Simulation summary

Within r2SCAN meta-GGA, monoclinic MgZnAl₄O₈ (space group Cm) (biaxial ε_∥ = +0.75%, (001) plane) is found to have a CBM effective mass of 0.38 mₑ.
tetragonal CoNiSi₄ (space group P4/mmm) (uniaxial [100] strain of -2.4%, laterally clamped) was studied in DFT (PBE), where its average DOS within approximately ±0.2 eV of the Fermi level equals 0.175 states/eV per atom.
Within PET-OMat-S (machine-learned potential), monoclinic SnSi₅Ge₆ (space group Pm) (remark: without LO-TO splitting) is found to have a maximum zone-center phonon frequency (no LO-TO splitting) of 391 cm-1.
IrCo3Si4 (space group R3) (-3% biaxial strain in the (0001) plane, other dimensions held) was studied in DFT (PBE), where its lowest q = 0 optical phonon frequency ν_opt (minus sign if imaginary) equals 162.3 cm-1.
monoclinic Au₅Ag (space group P2/m) (biaxial ε_∥ = +2.4%, (001) plane) was studied in DFT (PBE) (remark: doubtful), where its energy relative to the unstrained structure equals 8.123 meV per atom.
orthorhombic Ba₂ZrTiO₆ (space group Amm2) was studied in DFT-LDA (remark: doubtful), where its hole effective mass (harmonic mean over directions) equals 1.183 mₑ.
orthorhombic RuCo₂PdSi₈ (space group Pmmm) (at 8 GPa) was studied in DFT (PBEsol), where its unit cell dimension a equals 3.710 Å, its b lattice parameter equals 5.769 Å, its unit-cell parameter c equals 7.400 Å, its mass density equals 5.768 g/cm³, its mean distance to the closest neighbouring atom equals 2.290 Å and its shortest Si–neighbor distance in the first coordination shell equals 2.247 Å.
tetragonal InGaSeTe (space group P4/mbm) was studied in MACE-MPA-0 (machine-learned potential), where its formation enthalpy equals -0.4 eV per atom.
tetragonal SrZrPd₄Ga₄ (space group P4mm) (biaxial ε_∥ = -3%, (001) plane) was studied in DFT (PBE), where its average DOS within approximately ±0.2 eV of the Fermi level equals 0.592 states/eV per atom, its energy relative to the unstrained structure equals 9.305 meV per atom and its avg. in-plane stress (+ = tension) equals -2.723 GPa.
MnPtTe2 (space group Imm2) (+1.2% biaxial strain in the (001) plane) was studied in DFT (PBE), where its magnetic moment per atom equals 0.9 Bohr magnetons per atom.
Within PBE+D3, Ga8Se7S (space group P3m1) (-2.4% biaxial strain in the (0001) plane) is found to have a CBM effective mass of 0.51 mₑ.
Within DFT (PBEsol), orthorhombic ZrSiO₄ (space group Cmmm) is found to have a lowest q = 0 optical phonon frequency ν_opt (minus sign if imaginary) of 133.9 cm-1.
trigonal PdPtBiI (space group P3m1) was studied in r2SCAN meta-GGA, where its mass density equals 11.22 g/cm³, its mean distance to the closest neighbouring atom equals 2.835 Å, its unit cell dimension a equals 4.346 Å, its unit-cell parameter c equals 5.766 Å and its Bi-site bond length averaged over the 6 nearest neighbours equals 2.876 Å.
orthorhombic In₄AlP₂Sb₃ (space group Imm2) (biaxial ε_∥ = +0.5%, (001) plane) was studied in DFT (PBEsol), where its energy relative to the unstrained structure equals 0.320 meV per atom and its avg. in-plane stress (+ = tension) equals 0.352 GPa.
monoclinic Ti₃VO₆ (space group Pm) (uniaxial [010] strain of +2%, laterally clamped) was studied in DFT (PBEsol), where its magnetic moment per atom equals 0.0 Bohr magnetons per atom.
Within DFT (PBEsol), hexagonal Ni₂Ge (space group P6₃/mmc) (+3% uniaxial deformation along [0001]) is found to have an average DOS within approximately ±0.2 eV of the Fermi level of 0.620 states/eV per atom, an energy relative to the unstrained structure of 7.575 meV per atom and a σ (uniaxial, tension positive) of 6.912 GPa.
monoclinic Mg₁₀GeBi (space group C2) (biaxial ε_∥ = +0.8%, (001) plane) was studied in DFT (PBE), where its maximum first-shell Bi–neighbour separation r_max equals 3.286 Å and its strain perpendicular to the (001) plane equals -0.786 %.
Within HSE06 hybrid DFT, a 2D form of HfPtSSe₃ is found to have a calculated lowest direct bandgap of 1.487 eV.
Within r2SCAN meta-GGA, orthorhombic CoWP (space group Pnma) (at 3 GPa) is found to have a V/N of 12 Å³/atom.
Within DFT (PBE), a 2D form of GeBiSbTe₄ (in-plane uniaxial ε = -1%, ⊥ shortest lattice translation) is found to have a calculated band gap of 0.4 eV.
orthorhombic CuInF₄ (space group Cmmm) (+5.4% shear deformation between [010] and [100]) was studied in DFT (PBE), where its magnetic moment per atom equals 0.0 Bohr magnetons per atom.
TiSSe (space group P-3m1) (-2% uniaxial strain along [1-100]) was studied in GFN1-xTB (tight binding) (remark: doubtful: it relaxed to a cell whose proportions differ from the given one's by over 8%), where its V/N equals 18 Å³/atom.
hexagonal YAg₂Al₃ (space group P6/mmm) was studied in DFT (PBEsol), where its mass density equals 5.718 g/cm³, its mean distance to the closest neighbouring atom equals 2.703 Å, its unit cell dimension a equals 9.564 Å, its unit-cell parameter c equals 4.241 Å and its Ag-site bond length averaged over the 6 nearest neighbours equals 2.624 Å.
Within DFT (PBE), tetragonal Pb₂RuNbO₆ (space group P4/mcc) is found to have a magnetic moment per atom of 0.1 Bohr magnetons per atom.
tetragonal NaLaZr₂O₆ (space group P4/mmm) (keeping the NaLaTi₂O₆ lattice) was studied in DFT (PBEsol), where its CBM effective mass equals 0.51 mₑ.
rhombohedral BaSrF₄ (space group R3̄m) was studied in PET-MAD-S 1.6 (machine-learned potential), where its formation enthalpy equals -4.2 eV per atom.
Within PBEsol+SOC, tetragonal LaTi₂S₄I (space group P4/mmm) (keeping the YTi₂S₄I lattice) is found to have an average DOS within approximately ±0.2 eV of the Fermi level of 0.485 states/eV per atom.
orthorhombic Fe₃Co₅ (space group Amm2) was studied in MEAM (force field), where its lowest q = 0 optical phonon frequency ν_opt (minus sign if imaginary) equals 121.0 cm-1.
SnSSe (space group P63mc) was studied in r2SCAN+D3(BJ), where its calculated band gap equals 0.9 eV. Measurements on SnSSe (alloy, P-3m1) find a band gap of 1.59 eV (nanostructure, diffuse reflectance).
Within LDA (VWN), hexagonal MnTe (space group P6₃/mmc) (+2.25% shear deformation between [0001] and [11̄00]) is found to have a mean magnitude of the group velocity on the Fermi surface of 3.004 10⁵ m/s and a largest local spin magnetic moment μ_spin of 3.669 Bohr magnetons. In the lab, unstrained MnTe (P63/mmc) shows an ordered moment of 4.35 μB (single crystal, for Mn, single-crystal neutron diffraction at 90 K).
rhombohedral TiAl₃O₆ (space group R3) (biaxial ε_∥ = +1.5%, (0001) plane) was studied in DFT (PBEsol), where its average DOS within approximately ±0.2 eV of the Fermi level equals 0.502 states/eV per atom, its spin polarisation near the Fermi level equals 100 %, its largest local spin magnetic moment μ_spin equals 0.772 Bohr magnetons, its energy relative to the unstrained structure equals 5.993 meV per atom and its avg. in-plane stress (+ = tension) equals 7.119 GPa.
wurtzite BeTe (space group P63mc) (-0.75% uniaxial strain along [11-20]) was studied in PET-OMat-S (machine-learned potential), where its energy relative to the unstrained structure equals 0.411 meV per atom and its σ (uniaxial, tension positive) equals -0.781 GPa.